Computed values

- Ba$_2$Sb$_2$O$_5$ (No. 14), biaxially strained by -1% in the (001) plane: PBEsol+D3(BJ) electron effective mass 0.53 mₑ
- YAl$_3$B$_2$N$_6$ (No. 156): PBE electron effective mass 1.57 mₑ
- ZrTaSi2 (Pmc21): r²SCAN DOS within ~0.4 eV of E$_F$ 0.400 states/eV per atom
- GdGaAl$_2$O$_6$ (No. 8): PBEsol cell volume per atom 11.6 Å3/atom
- NaBrF2 (R-3m): PBEsol+D3(BJ) m$_h$* (harmonic average over directions) 2.318 mₑ
- PtFe$_5$ (No. 65): MACE-MPA-0 (machine-learned potential) cell volume per atom 12.7 Å3/atom
- SrCaTiO$_4$ (No. 107), biaxially strained by -3% in the (001) plane: PBE out-of-plane strain ε$_⊥$ for the (001) orientation 2.256 %
- Br$_2$Cl$_3$F$_3$ (No. 8), under uniaxial strain of -3.6% in the [010] direction, other dimensions fixed: PET-MAD-S 1.6+D3(BJ) (machine-learned potential) E(ε) − E(0) 1.861 meV atom⁻¹, uniaxial stress (tension positive) -0.837 GPa
- In2Ga2P3As (R3m), +3% biaxial strain in the (0001) plane: HSE06 calculated E$_{gap}$ 0.82 eV
- scandium orthophosphate (No. 82), biaxially strained by +1.6% in the (001) plane: PBE E(ε) − E(0) 1.791 meV atom⁻¹, average in-plane stress (σ$_{xx}$ + σ$_{yy}$)/2 (tensile > 0) 0.843 GPa
- Ag$_6$BiSbSe$_6$ (No. 146), +3% shear deformation between [11$\bar{2}$0] and [1$\bar{1}$00]: PBE m$_h$* (harmonic average over directions) 0.475 mₑ, E(ε) − E(0) 0.832 meV atom⁻¹, shear stress 0.347 GPa
- W2MoO9 (Cmmm): PBEsol (remark: doubtful: the gap is so narrow that the bands may be inverted) electron effective mass 0.22 mₑ
- Au3PdCu4Sn4 (Amm2), -2.25% uniaxial strain along [100]: PBEsol calculated E$_{gap}$ 0.00 eV
- β-quartz silicon dioxide, biaxially strained by +1.5% in the (11$\bar{2}$0) plane: PBE+D3(BJ) E(ε) − E(0) 3.436 meV atom⁻¹, average in-plane stress (σ$_{xx}$ + σ$_{yy}$)/2 (tensile > 0) 2.795 GPa
- beta-tantalum metal (No. 136): PBE DOS within ~0.4 eV of E$_F$ 0.883 states/eV per atom
- Bi2FeAlO6 (P4/mmm): MACE-MPA-0 (machine-learned potential) (remark: without LO-TO splitting) highest-frequency Γ mode without LO–TO splitting 624 cm-1
- SrMg$_2$As$_2$ (No. 164): PBEsol+D3(BJ) calculated E$_{gap}$ 1.29 eV
- ordered In$_{0.5}$Ga$_{0.5}$P$_{0.5}$As$_{0.5}$ (No. 160), +1.5% uniaxial deformation along [0001]: GFN1-xTB (tight binding) (remark: without LO-TO splitting) highest-frequency Γ mode without LO–TO splitting 309 cm-1
- lead titanium oxide (No. 38), same cell size and shape as PbZrO$_3$: LDA m$_h$* (harmonic average over directions) 0.614 mₑ
- InSbSeTe$_2$ (No. 160): PET-OMat-S+D3(BJ) (machine-learned potential) C$_{44}$ 7.97 GPa
- Cu$_2$WS$_2$Se$_2$ (No. 3): LDA calculated E$_{gap}$ 0.96 eV
- WTi3Se5Te3 (P3m1), at 2 GPa: rVV10 cell volume per atom 23.2 Å3/atom
- CuIn$_2$ (No. 38), at 1.5 GPa: PBE DOS within ~0.2 eV of E$_F$ 0.390 states/eV per atom
- Ti$_2$RhAl (No. 123): BLYP (remark: doubtful: it includes the strain energy of another functional's geometry) E$_f$ -0.55 eV per atom
- Tl$_3$SbTe$_3$ (No. 160), +2.25% shear deformation between [0001] and [11$\bar{2}$0]: PBEsol calculated E$_{gap}$ 0.16 eV
- cobalt dichloride, isolated sheet, strained +3.6% along both in-plane axes: HSE06 magnetization M 1.00 Bohr magnetons per atom
- SnGe5Si2 (P3m1), -1.5% uniaxial strain along [0001]: PBEsol DOS within ~0.2 eV of E$_F$ 0.094 states/eV per atom
- ordered PbHf$_{0.5}$Ti$_{0.5}$O$_3$ (No. 160): SevenNet-l3i5 (machine-learned potential) lowest zone-center optical phonon frequency (negative if imaginary) -52.21 cm-1
- CuAu-ordered Ga$_{0.5}$Al$_{0.5}$N (No. 115), biaxially strained by -2% in the (001) plane: MACE-MPA-0+D3(BJ) (machine-learned potential) E(ε) − E(0) 7.200 meV atom⁻¹, average in-plane stress (σ$_{xx}$ + σ$_{yy}$)/2 (tensile > 0) -5.398 GPa
- Au$_5$HBr$_4$ (No. 139): PBE+D3(BJ) (remark: doubtful) unit cell dimension c 4.089 Å
- MoSi2-type TaNi$_2$, at 5 GPa: PBE cell volume per atom 12.9 Å3/atom; vs observed: TaNi2 (I4/mmm) at ambient pressure: volume 13.23 Å³/atom (diffraction)
- GaB$_2$N$_3$ (No. 44), biaxially strained by +1.6% in the (001) plane: LDA calculated smallest direct gap 3.096 eV